First-principles data

* D019 Mn3Sn: r²SCAN shear modulus μ 48 GPa, modulus of elasticity 120 GPa
* ErPdGa (No. 62), (101) surface: RPBE (remark: on (101)) activation barrier Ea for dissociating gaseous O2 on the surface, calculated with the RPBE functional 0.00 eV
* Rb4ZrTe4 (No. 137): r2SCAN+rVV10 shear modulus μ 5 GPa, modulus of elasticity 14 GPa
* VSn2 (No. 70): GGA-PBEsol formation enthalpy -0.11 eV/atom
* TaPd6Cu5 (No. 65): r²SCAN formation enthalpy -0.24 eV/atom
* Cd2Si2AsP3 (C2): DD-RSH-CAM with spin-orbit coupling computed excess of the smallest direct bandgap over the fundamental bandgap at the DD-RSH-CAM level 0.00 eV
* BaSm2Se4 (No. 62), neutral Se vacancy (V_Se): r2SCAN+rVV10 (remark: 4f moments left out) total magnetic moment change ΔM upon vacancy formation 0.95 μ_B
* CoTa2O6 (P42/mnm), neutral O vacancy: r²SCAN total magnetic moment change ΔM upon vacancy formation 0.03 μ_B
* zinc-blende CdTe (F-43m): r2SCAN+rVV10 cell volume per atom 34.8 Å³ per atom [measured: volume = 34.01 Å³/atom (diffraction)]
* PbGe3Se4 (Pm): r2SCAN+rVV10 total magnetic moment per atom 0.00 Bohr magnetons per atom
* NiOsSb4 (No. 10), (101) surface: r2SCAN+rVV10 surface energy per unit area 1.06 J/m²
* Ti6O2N3 (No. 12): r²SCAN total magnetic moment per atom 0.00 Bohr magnetons per atom
* Sc2Ti3O9 (No. 12): HSE computed minimum direct band gap 3.12 eV
* WSi (No. 129), (001) surface: the study of adsorption in BEEF-vdW (on RPBE's structures) σ(E_ads) of CO from the BEEF-vdW ensemble 0.31 eV
* BaCu2SnS4 (No. 152): the study of doping limits (r2SCAN+rVV10, against HSE06's band edges) depth of the n-type pinning level below the bottom of the conduction band 0.35 eV, p-type doping limit above the VBM -0.03 eV
* hcp Ru, (10-10) surface: r²SCAN work function 4.77 eV [measured: work function = 4.6 eV (single crystal, (10-10) face, recommended from several methods)]